First-principles data

LDA predicts that NaCl-type YbSe has an atomic volume of 22.5 Å³/atom. In experiments on it, the volume is 26.09 Å³/atom (diffraction). GGA-PBE gives Ba2SrZr3O9 (Pmm2) an atomic volume of 14.9 Å³/atom. LDA gives monoclinic CoPt7Ni6 (C2/m) (+1% uniaxial deformation along [001]) an atomic volume of 12.6 Å³/atom. GFN1-xTB (tight binding) predicts that hexagonal ordered Si0.5Ge0.5 (P63mc) (P63mc starting geometry) has an atomic volume of 23.1 Å³/atom. GGA-PBE gives rhombohedral Bi2FeAlO6 (R3) an atomic volume of 12.3 Å³/atom. GGA-PBEsol predicts that trigonal GaVCGe (P3m1) (pressurized to 1.5 GPa) has an atomic volume of 15.3 Å³/atom. GGA-PBEsol predicts that cubic ordered Zn0.75Hg0.25Te (P-43m) (P-42m ordering) has an atomic volume of 29.5 Å³/atom. GGA-PBEsol predicts that rhombohedral K4CdAs2 (R-3m) has an atomic volume of 37.5 Å³/atom. Measurements on K4CdAs2 (R-3m) find a volume of 38.42 Å³/atom (diffraction). GGA-PBE gives triclinic SiO2 (P1) an atomic volume of 17.4 Å³/atom. Measurements on it find a volume of 14.74 Å³/atom (diffraction). LDA gives Sb2TiScO6 (I4/m) (at 12 GPa) an atomic volume of 11.1 Å³/atom. rev-vdW-DF2 predicts that monoclinic AlB5As6 (Pm) ((100) biaxial strain, ε = +1%) has an atomic volume of 15.6 Å³/atom. r²SCAN gives orthorhombic ordered In0.4Ga0.4Al0.2Sb (C2221) an atomic volume of 31.5 Å³/atom. SevenNet-l3i5 (machine-learned potential) predicts that rhombohedral PtCoNi6 (R-3m) has an atomic volume of 11.5 Å³/atom. revTPSS predicts that fcc Al (pressurized to 8 GPa) has an atomic volume of 14.9 Å³/atom. When Al (Fm-3m) at ambient pressure is measured, the volume is 16.60 Å³/atom (diffraction). GGA-PBEsol predicts that tetragonal ordered Ba0.5Sr0.5ZrO3 (I-42m) has an atomic volume of 14.1 Å³/atom. PET-MAD-S 1.6 (machine-learned potential) predicts that monoclinic Ag4Cu5Sn2Sb (Cm) ((001) biaxial strain, ε = -1.5%) (remark: doubtful: it relaxed to a cell whose proportions differ from the given one's by over 8%) has an atomic volume of 16.3 Å³/atom. GGA-PBE predicts that orthorhombic Ag2CuSn (Pmm2) (pressurized to 10 GPa) has an atomic volume of 16.4 Å³/atom. TPSS predicts that hexagonal AcN (P63mc) ((0001) biaxial strain, ε = -0.75%) has an atomic volume of 24.9 Å³/atom. r²SCAN predicts that V2HfTa2C5 (Immm) (-1.6% biaxial strain in the (010) plane) has an atomic volume of 10.3 Å³/atom. rigid-ion Morse (force field) gives beta-quartz GeO2 (P6222) (pressurized to 6 GPa) an atomic volume of 16.3 Å³/atom. Experiment gives GeO2 (P42/mnm) at ambient pressure a volume of 9.20 Å³/atom (diffraction). GGA-PBEsol gives rutile SnO2 (P42/mnm) an atomic volume of 12.1 Å³/atom. Experiment gives it a volume of 11.92 Å³/atom (diffraction). GGA-PBEsol gives monoclinic Ni2CuAl3 (Pm) an atomic volume of 12.6 Å³/atom. GGA-PBEsol gives YAl2 (Fd-3m) (at 2 GPa) an atomic volume of 19.4 Å³/atom. GGA-PBE predicts that VRh2As12 (C2/c) has an atomic volume of 19.0 Å³/atom.